DFT results

| Formula | Space group | System | Method | Volume [Å³ per atom] | experiment |
|---|---|---|---|---|---|
| LaNi12B6 | Cmc21 | - | r²SCAN | 10.2 | volume = 10.37 Å³/atom (diffraction) |
| InAsTe<sub>3</sub> | No. 11 | - | vdW-DF-cx | 29.1 | - |
| CdSnF<sub>6</sub> | No. 148 | - | r2SCAN+rVV10 | 14.2 | volume = 15.06 Å³/atom (diffraction) |
| Pd4Cu3Ga2 | I4/mmm | - | r²SCAN | 13.5 | - |
| AgBiS<sub>2</sub> | No. 62 | - | r2SCAN+rVV10 | 24.6 | AgBiS2 (P-3m1): volume = 22.79 Å³/atom (diffraction) |
| BiMnO(AsO<sub>4</sub>) | No. 2 | - | HSE06 | 14.1 | - |
| Co<sub>8</sub>Ni<sub>23</sub>Pd | No. 123 | - | r²SCAN | 10.8 | - |
| Hf<sub>2</sub>Ta<sub>3</sub>B<sub>6</sub> | No. 65 | - | r²SCAN | 11.2 | - |
| Sr2EuSbO6 | P21/c | - | r²SCAN | 14.4 | - |
| Sc8Si7O24(AsO4) | Cm | - | r2SCAN0 | 11.5 | - |
| PrAuGa<sub>3</sub> | No. 107 | - | r2SCAN+rVV10 | 19.9 | - |
| CaSc<sub>4</sub>O<sub>6</sub> | No. 63 | - | r2SCAN+rVV10 | 11.5 | - |
| Ca<sub>3</sub>PbSe<sub>4</sub> | No. 166 | - | HSE06 | 27.1 | - |
| ordered LaI<sub>0.5</sub>Cl<sub>2.5</sub> | No. 8 | - | r2SCAN+rVV10 | 35.6 | - |
| B2AsP | I-42d | - | r2SCANh | 12.6 | - |
| Sc<sub>2</sub>TaCo<sub>5</sub>B<sub>2</sub> | No. 127 | - | r²SCAN | 11.7 | - |
| SrGaAsO | No. 186 | - | r²SCAN | 20.7 | - |
| AuV<sub>47</sub>N<sub>24</sub> | No. 8 | - | r²SCAN | 10.4 | - |
| Ba4In2Te2Se5 | P4/mbm | - | r2SCAN+rVV10 | 32.3 | - |
| Ni2Si3 | P-3m1 | - | r²SCAN | 12.4 | - |
| SnNbTe<sub>6</sub> | No. 12 | - | r2SCAN+rVV10 | 30.4 | - |
| Bi<sub>4</sub>Sb<sub>3</sub>S | No. 6 | - | r2SCAN+rVV10 | 31.4 | - |
| Hf<sub>24</sub>FeGe<sub>15</sub> | No. 44 | - | r²SCAN | 18.7 | - |
| VWSe<sub>4</sub> | No. 187 | - | r²SCAN | 21.7 | - |
| Mg<sub>2</sub>NiIrO<sub>6</sub> | No. 146 | - | r²SCAN | 10.1 | - |
| X2-Lu<sub>2</sub>SiO<sub>5</sub> | - | - | r2SCAN+rVV10 | 12.6 | volume = 12.84 Å³/atom (293 K, diffraction) |
| Pr<sub>2</sub>Mn<sub>4</sub>Co<sub>13</sub> | No. 160 | - | r²SCAN | 13.7 | - |
| Ba<sub>3</sub>Zr<sub>2</sub>O<sub>7</sub> | No. 139 | ISPIN = 1 | r2SCAN+rVV10 | 15.9 | - |
| K<sub>3</sub>GdF<sub>6</sub> | No. 14 | - | r²SCAN | 18.9 | - |
| InO | No. 139 | - | r²SCAN | 18.2 | - |
| Mg<sub>5</sub>NbRh<sub>6</sub> | No. 65 | - | r²SCAN | 14.9 | - |
| Cs2GeI4 | I4/mmm | - | HSE06+D3 | 44.5 | - |